At the rev-vdW-DF2 level, CuAlTe2 (I-42d) shows an E$_{form}$ of -0.3 eV per atom.
According to HSE, B2 MgAg (Pm-3m) has a V/N of 18 Å^3/atom. Experiment gives it a volume of 17.64 Å³/atom (diffraction).